DFT results

At the PBEsol level, NiAs-type SnCu (pressurized to 3 GPa) shows a basal-plane ρλ of 8.286 10⁻¹⁶ Ω m² and a ρλ along the c-axis of 10.05 10⁻¹⁶ Ω m².

At the PBEsol level, orthorhombic tridymite (SiO2) (C222_1) (under biaxial strain of -1.6% in the (100) plane) shows an elastic strain energy of 2.741 meV/atom and an average in-plane normal stress (+ tensile, − compressive) of -1.354 GPa.

At the PBE level, MnCuZnAl (P4mm) (pressurized to 8 GPa) shows a magnetic moment per atom of 0.58 μB per atom.

According to MACE-MPA-0 (machine-learned potential), L10 PtZn ((001) biaxial strain, ε∥ = -3.6%, ε⊥ = 0) has an elastic strain energy of 53.60 meV/atom and an average in-plane normal stress (+ tensile, − compressive) of -18.35 GPa.

At the GW (G0W0 from PBE) level, Sn2PtS5Se (P3m1) shows a calculated smallest valence-to-conduction band gap at the same k-point of 1.888 eV.

At the PBEsol level, Pt3Ni3GeSi2 (Pm) shows an average first-shell bond length around the Pt site of 2.683 angstrom.

At the rev-vdW-DF2 level, a two-dimensional crystal of MoS2 (biaxial in-plane strain ε = +1.5%) shows an elastic strain energy of 6.927 meV/atom and an average in-plane stress (tensile positive) of 2.471 N/m.

At the r²SCAN level, YSc4N5 (I4/m) (remark: without LO-TO splitting) shows a highest optical phonon frequency at Γ of 578 cm^-1.

According to LDA, ScIn2GaN4 (Cm) (under biaxial strain of -1% in the (001) plane) has an electron effective mass of 0.16 m_e.

According to PBE, Ga3PAs2 (P3m1) has a calculated bandgap energy of 0.53 eV.

At the PBEsol level, PtPdTe2Se2 (Pm) (+2.4% strain applied along the [010] axis) shows a unit-cell parameter a of 4.859 angstrom, a cell length b of 4.003 angstrom, a c of 6.720 angstrom, a crystal density of 9.081 g/cc, a mean nearest-neighbour distance of 2.593 angstrom and a distance from palladium to the closest atom in its first coordination shell of 2.583 angstrom.

At the rev-vdW-DF2 level, GeSb2Te4 (R3m) shows an E − E(R-3m) of -105.6 meV/atom.

At the PBE level, BiGaO3 (C2/m) (+1.6% strain applied along the [001] axis) shows a calculated bandgap energy of 1.81 eV.

At the PBE level, ordered Hf0.25Zr0.75O2 (I-42m) (+1.5% strain applied along the [001] axis) shows a unit-cell parameter a of 5.104 angstrom, a c of 10.69 angstrom, a crystal density of 6.916 g/cc, a mean nearest-neighbour distance of 2.066 angstrom, a distance from hafnium to the closest atom in its first coordination shell of 2.056 angstrom and a d_max from Hf to its first coordination shell of 2.056 angstrom.

According to SCAN, rutile-type IrO2 has a volume of 10.6 Å^3/atom. Experimentally, it has a volume of 10.68 Å³/atom (diffraction).

At the r²SCAN level, Pt2GeSi (P21/m) shows a density of states within about 0.2 eV of the Fermi energy of 0.245 states/eV per atom.